Mg2HfTiO6 (R3), +0.75% uniaxial strain along [0001] by HISS -> theoretical band gap 6.18 eV
CsAuSe (Cmcm) by LDA -> volume 32.9 Å³ per atom [observed: volume = 35.34 Å³/atom (diffraction)]